Simulation summary

WNbSiGe (Pmm2, no. 25)
functional: DFT-PBE
remark: doubtful: it includes the strain energy of another functional's geometry
formation enthalpy: -0.10 eV/atom

Ta2VSi6 (C222, no. 21)
functional: PET-OMat-S (machine-learned potential)
formation enthalpy: -0.46 eV/atom

InSbSe2 (I4/mcm, no. 140)
functional: DFT (LDA)
formation enthalpy: -0.09 eV/atom

ScHgInC2 (P-4m2)
functional: PET-OMAD-S (machine-learned potential)
formation enthalpy: 0.88 eV/atom

MnCrO2 (I4_1/amd, no. 141)
functional: DFT-PBE
formation enthalpy: -1.10 eV/atom

B4N3P (P3m1, no. 156)
functional: DFT-PBE
remark: doubtful: it includes the strain energy of another functional's geometry
formation enthalpy: -0.56 eV/atom

LiCl (I4/mmm, no. 139)
functional: r2SCAN+rVV10
remark: doubtful: it includes the strain energy of another functional's geometry
formation enthalpy: -2.04 eV/atom
observed: LiCl (cubic, Fm-3m): formation enthalpy = -408 kJ/mol

InAuO (Cmme, no. 67)
functional: DFT-PBE
formation enthalpy: -0.28 eV/atom

SrPr2MnO5 (I4/mcm)
functional: PBE+U
formation enthalpy: -3.12 eV/atom

VWS4 (Cm)
functional: PBE+D3(BJ)
formation enthalpy: -0.97 eV/atom

chalcopyrite LiInSe2 (I-42d, no. 122)
functional: DFT (LDA)
remark: doubtful: it includes the strain energy of another functional's geometry
formation enthalpy: -0.84 eV/atom

Ni3Pb2S2 (R-3m)
functional: DFT-r2SCAN
formation enthalpy: -0.39 eV/atom

Pd3Rh3SbBi5 (Cm, no. 8)
functional: DFT-PBE
formation enthalpy: -0.25 eV/atom

C14 Laves phase ScRe2
functional: PET-MAD-S 1.6 (machine-learned potential)
formation enthalpy: -0.40 eV/atom

Ti2S3Se, isolated sheet
functional: DFT (LDA)
remark: doubtful: it includes the strain energy of another functional's geometry
formation enthalpy: -1.32 eV/atom

GaAlN2 (P3m1), P3m1 order with 33% unlike pairs
functional: DFT (LDA)
formation enthalpy: -1.19 eV/atom

Sr2In2GaPb (P3m1, no. 156)
functional: DFT-r2SCAN
remark: doubtful: it includes the strain energy of another functional's geometry
formation enthalpy: -0.53 eV/atom

cubic perovskite BaTiO3
functional: SevenNet-l3i5 (machine-learned potential)
formation enthalpy: -3.08 eV/atom
observed: BaTiO3 (P4mm): formation enthalpy = -1660 kJ/mol (298 K, Barin's thermochemical tables)

PdAu7 (Cmmm, no. 65)
functional: DFT-PBEsol
formation enthalpy: -0.03 eV/atom

Pb2HfZrO6 (I4/m)
functional: DFT-PBE
remark: doubtful: it includes the strain energy of another functional's geometry
formation enthalpy: -2.50 eV/atom

CaGa2ZrO6 (R32, no. 155)
functional: DFT-PBEsol
formation enthalpy: -2.54 eV/atom

HfSiN2 (P-6m2, no. 187)
functional: DFT-PBEsol
remark: doubtful: it includes the strain energy of another functional's geometry
formation enthalpy: -0.58 eV/atom

Pb4S2SeTe (Pm, no. 6)
functional: SevenNet-l3i5 (machine-learned potential)
remark: doubtful: it includes the strain energy of another functional's geometry
formation enthalpy: -0.48 eV/atom

Cu3ZnO4 (Pm-3m, no. 221)
functional: SevenNet-l3i5 (machine-learned potential)
formation enthalpy: -0.64 eV/atom